Computed values

A neutral vacant O site (4-fold site) in KBO$_2$ [R$\bar{3}$c] (48-atom cell) was studied in HSE06, where its mean outward shift of the defect site's first shell of neighbours equals -0.263 Å and its largest shift of a host atom equals 0.500 Å.

A (010) film of VHf3NbC5 (about 9 Å thick (on the ordered crystal's own axes)) was studied in HSE06, where its computed band gap equals 0.0 eV.

Within mBEEF, substitutional Rh on the Cu site in CuInTe$_2$ [I$\bar{4}$2d] (1 in 8) (remark: doubtful: it includes the strain energy of another functional's geometry) is found to have a substitution energy of 0.8 eV.

BaSrSn4O6 [Amm2] was studied in LDA, where its computed band gap equals 0.6 eV.

A neutral vacant W site in ordered W$_{0.125}$Mo$_{0.875}$ [P4/mmm] (32-atom cell) was studied in mBEEF (remark: doubtful), where its density of states within about 0.4 eV of the Fermi level equals 0.588 states/eV per atom.

Mn$_3$Sn [P6$_3$/mmc] was studied in PBEsol, where its density of states within about 0.2 eV of the Fermi level equals 1.062 states/eV per atom, its spin polarisation near the Fermi level equals 25.86 % and its largest spin moment on one atom equals 1.642 μB. Measurements on it find an ordered moment of 3 μB (for Mn, by neutron diffraction).

Within HSE06, substitutional Sc on the Zr site in Zr$_2$WTiTe$_8$ [P$\bar{1}$] (1 in 6) is found to have a density of states within about 0.4 eV of the Fermi level of 0.386 states/eV per atom.

Within HISS, a (11$\bar{2}$0)-oriented Ba$_2$Pt$_6$SiAs surface [R$\bar{3}$m] (6.7 Å film) is found to have a work function of 4.3 eV.

LaO$_2$ [C2/m] was studied in r2SCAN+rVV10+SOC, where its volume equals 15 Å³ per atom.

a (0 0 1)-oriented InHBr surface [C2/m] (4.5 Å film) was studied in HSE03, where its electron affinity equals 2.4 eV.

Within r2SCAN, a (0 1 0)-oriented MgBe$_2$Se$_3$ surface [Cc] (5.8 Å film) is found to have an electron affinity of 3.0 eV.

Within r2SCAN+D3(BJ)-ATM, the (100) surface of K2CdGeO4 [I-4] (14.7 Å film) is found to have an electron affinity of 3.3 eV.

a (1 0 0)-oriented ScZrTe surface [P4/nmm] (12.2 Å film) was studied in HISS, where its work function equals 3.4 eV.

Within PBEsol, BaPtSi$_3$ [I4mm] is found to have a density of states within about 0.4 eV of the Fermi level of 0.319 states/eV per atom.

Within HSE06, Te substituting for Se (site 1 of 2) in Sc5SbSe4 [C2/m] (1 in 12) is found to have a density of states within about 0.4 eV of the Fermi level of 0.436 states/eV per atom.

Within r2SCAN, Mg$_2$Cd$_5$STe$_6$ [Cm] is found to have a computed widest gap near the Fermi level of 1.390 eV and a computed gap between filled and empty levels of 1.390 eV.

A neutral vacant Ga site in Fe$_6$Ga$_2$B [P31m] (27-atom cell) was studied in BEEF-vdW (remark: doubtful), where its net spin moment of the cell equals 42.16 μB.

Within LDA, MgScGa [P31m] is found to have a density of states within about 0.4 eV of the Fermi level of 0.467 states/eV per atom.

Substitutional S on the Te site in wurtzite CdTe (1 in 18) was studied in r2SCAN, where its substitution energy equals -0.3 eV.

Within r2SCAN, substitutional Sn on the Si site (next to 3 Pt and 6 Zr) in ZrPtSi [P31m] (1 in 9) is found to have a substitution energy of 1.7 eV.

Ag substituting for Ca in Cs2Ca2PAs [P4mm] (1 in 8) was studied in DD-r2SCANH, where its computed widest gap near the Fermi level equals 1.399 eV, its computed gap between filled and empty levels equals 0.811 eV, its net spin moment of the cell equals 1 μB and its largest spin moment on one atom equals 0.145 μB.

Within SOGGA, Cl substituting for Se in La4Te2SeS [P2/m] (1 in 4) (remark: doubtful: the average over energy may be far from the value at the Fermi level itself, and can even change the other way) is found to have a density of states within about 0.4 eV of the Fermi level of 0.581 states/eV per atom.

Cs$_2$SrZn$_2$Se$_4$ [C2/m] was studied in r2SCAN (remark: doubtful), where its hole mass (harmonic mean over directions) equals 0.768 m_e.

Substitutional Nb on the Mo site (site 1 of 3) in Ti$_5$Mo$_3$N$_4$ [Pmm2] (1 in 6) was studied in PBEsol, where its substitution energy equals -0.8 eV.